With DFT-r2SCAN, we obtain for ScHO2 (R-3m) a theoretical minimum direct band gap of 5.048 eV.
Calculations on HfZrO4 (P-4m2) (+1.5% biaxial strain in the (001) plane, other dimensions held) with HSE06@PBE yield a theoretical minimum direct band gap of 6.160 eV.
Measurements on SnS (Pnma) find a smallest direct gap of 1.28 eV (orthorhombic puckered-layer (Pmcn), 300 K, polarized reflection/transmission). Calculations on α-SnS with DFT-HSE06 yield a theoretical minimum direct band gap of 1.538 eV.
With rev-vdW-DF2, we obtain for ScGe2SbTe5 (P3m1) (-2% biaxial strain in the (0001) plane) a theoretical minimum direct band gap of 0.424 eV.